- Cd1 K2 O6 Se2 [R-3m, rhombohedral], (0001) in-plane biaxial strain of -1%: HSE06@PBE calculated smallest valence-to-conduction band gap at the same k-point 5.508 eV
- Cr3 Pt2 Re3 [Amm2, orthorhombic]: PET-OMat-S (machine-learned potential) lowest Γ-point phonon frequency excluding acoustic modes (imaginary reported as negative) 102.7 1/cm
- Co2 Ti1 W1 [P4/mmm, tetragonal]: PBE (remark: doubtful: it includes the strain energy of another functional's geometry) formation energy per atom -0.09 eV/atom
- Al1 In1 Sb2 [I-42d, tetragonal], (001) in-plane biaxial strain of +1%: PBE+D4 volume per atom 32.3 Å3/atom
- Al2 Ga2 O8 Sn1 [C2/m, monoclinic], (100) in-plane biaxial strain of +2%: r2SCAN calculated smallest valence-to-conduction band gap at the same k-point 3.462 eV
- LaYSc2O6 [R32]: PBE harmonic mean of the directional hole effective masses 0.821 m_0
- Au1 Cl3 Cu2 [P-3m1, trigonal]: PBEsol volume per atom 17.0 Å3/atom
- Hf3 S8 Sn1 [P-3m1, trigonal], (0001) in-plane biaxial strain of +3%: PBEsol calculated smallest valence-to-conduction band gap at the same k-point 1.616 eV
- gamma-CuI [F-43m]: optB88-vdW total-energy difference E − E_R3m -1.90 meV per atom
- Ti2CN [Pmm2], +1.2% biaxial strain in the (100) plane: LDA electronic density of states near the Fermi level (within about 0.2 eV) 0.765 states/eV per atom, mean magnitude of the group velocity on the Fermi surface 2.191 10⁵ m/s
- Co7 Ir1 [P-6m2, hexagonal], (0001) in-plane biaxial strain of -1.5%: PBEsol electronic density of states near the Fermi level (within about 0.2 eV) 0.927 states/eV per atom, electron spin polarization in an energy window around EF -37.95 %, maximum site-projected spin moment 1.727 Bohr magnetons, energy relative to the unstrained structure 10.21 meV per atom, average in-plane stress (tensile positive) -9.406 GPa
- Cd1 Se2 Sn1 [P4mm, tetragonal], in the CdSnS2 lattice: rev-vdW-DF2 mean nearest-neighbour distance 2.780 angstrom, average distance from the Se site to its 4 nearest neighbors 2.819 angstrom
- Al2 As2 Ga2 P1 Sb1 [Aem2, orthorhombic], (010) in-plane biaxial strain of -3%: GFN1-xTB (tight binding) energy relative to the unstrained structure 15.29 meV per atom, average in-plane stress (tensile positive) -3.501 GPa
- O2 Si1 [C2/c, monoclinic]: revPBE+D3(BJ) calculated band-gap energy 5.84 eV; vs observed: O2 Si1 (amorphous, fused silica): band gap 8.9 eV
- CoAgAl2 [P4/mmm]: PET-OMat-S (machine-learned potential) single-crystal elastic constant C44 61.65 GPa, νH 0.308, longitudinal wave speed cL in a polycrystal 5.296 km s⁻¹, polycrystalline transverse sound velocity 2.788 km s⁻¹, θD^el 384.4 K
- KNbCl6 [F-43m]: SevenNet-l3i5+D3(BJ) (machine-learned potential) lowest Γ-point phonon frequency excluding acoustic modes (imaginary reported as negative) -27.49 1/cm
- F12 Mn1 Sb2, freestanding sheet, uniaxial ΔL/L0 = -0.75% along the in-plane direction orthogonal to a shortest lattice vector: PBEsol EA 6.17 eV
- S1 Se5 Sn3 [P3m1, trigonal], (0001) in-plane biaxial strain of +1%: SevenNet-0+D3(BJ) (machine-learned potential) energy relative to the unstrained structure 1.431 meV per atom, average in-plane stress (tensile positive) 0.943 GPa
- SnGeS4 [P-3m1]: GW (G0W0@PBE) calculated smallest valence-to-conduction band gap at the same k-point 1.707 eV
- Al3 Ga2 Sb5 [I-4m2, tetragonal], at 6 GPa: revPBE+D3(BJ) calculated band-gap energy 0.88 eV
- O3 Ti1 Y1 [Pm-3m, cubic]: LDA νH 0.355, longitudinal wave speed cL in a polycrystal 7.606 km s⁻¹, polycrystalline transverse sound velocity 3.608 km s⁻¹, θD^el 543.2 K
- La1 N1 O2 Zr1 [I212121, orthorhombic], in the LaTiNO2 lattice: HSE06 calculated smallest valence-to-conduction band gap at the same k-point 3.832 eV; vs observed: unstrained La1 N1 O2 Zr1 (Pnma): band gap 2.8 eV
- Mn [Fm-3m]: PBE single-crystal elastic constant C44 179.9 GPa, νH 0.299, longitudinal wave speed cL in a polycrystal 7.332 km s⁻¹, polycrystalline transverse sound velocity 3.926 km s⁻¹, θD^el 591.7 K; vs observed: Mn (A12, I-43m): longitudinal speed of sound 5560 m/s, transverse speed of sound 3280 m/s; Mn (I-43m): Debye temperature 410 K (low-temperature value); Mn (cubic): Poisson's ratio 0.24
- Bi1 S2 [C2/m, monoclinic], ε_[100] = +0.8%, uniaxial: PBEsol volume per atom 23.2 Å3/atom
- CuAu-I GaAlAs2: HSE06 calculated band-gap energy 1.54 eV
- B1 N1 O4 [I-4, tetragonal]: PBEsol G_VRH 97.43 GPa, aggregate Young's modulus Y (VRH) 230.4 GPa, single-crystal elastic constant C11 245.1 GPa, single-crystal elastic constant C12 -7.83 GPa, single-crystal elastic constant C13 103.2 GPa
- N5 Nb1 Zr4 [Immm, orthorhombic]: SevenNet-0 (machine-learned potential) G_VRH 86.03 GPa, aggregate Young's modulus Y (VRH) 233.8 GPa, νH 0.359, longitudinal wave speed cL in a polycrystal 7.343 km s⁻¹, polycrystalline transverse sound velocity 3.445 km s⁻¹, θD^el 503.0 K
- PbSnTe2 [P4/mmm]: PBEsol lattice parameter a 4.504 angstrom, length of lattice vector c 6.371 angstrom, crystallographic density Dx 7.465 g cm⁻³, mean nearest-neighbour distance 3.185 angstrom, shortest bond length from Sn to its first coordination sphere 3.185 angstrom, maximum first-shell bond length around tin 3.185 angstrom
- N1 V1 [P63mc, hexagonal]: LDA calculated band-gap energy 0.00 eV; vs observed: N1 V1 (NaCl type, Fm-3m): band gap 0 eV (a metal, no gap)
- Cu1 In1 O1 [Aem2, orthorhombic], ε_[100] = -2%, uniaxial: PBE electronic density of states near the Fermi level (within about 0.4 eV) 0.194 states/eV per atom, energy relative to the unstrained structure 0.330 meV per atom, uniaxial stress σ (positive in tension) -0.280 GPa
- Ge2 O8 Si1 Zr1 [Imm2, orthorhombic], at 4 GPa: LDA harmonic mean of the directional hole effective masses 1.474 m_0
- Heusler TiFe2Sn [Fm-3m], -0.5% biaxial strain in the (001) plane: PET-OMAD-S (machine-learned potential) volume per atom 13.2 Å3/atom; vs observed: unstrained TiFe2Sn (Fm-3m): volume 14.01 Å³/atom (diffraction)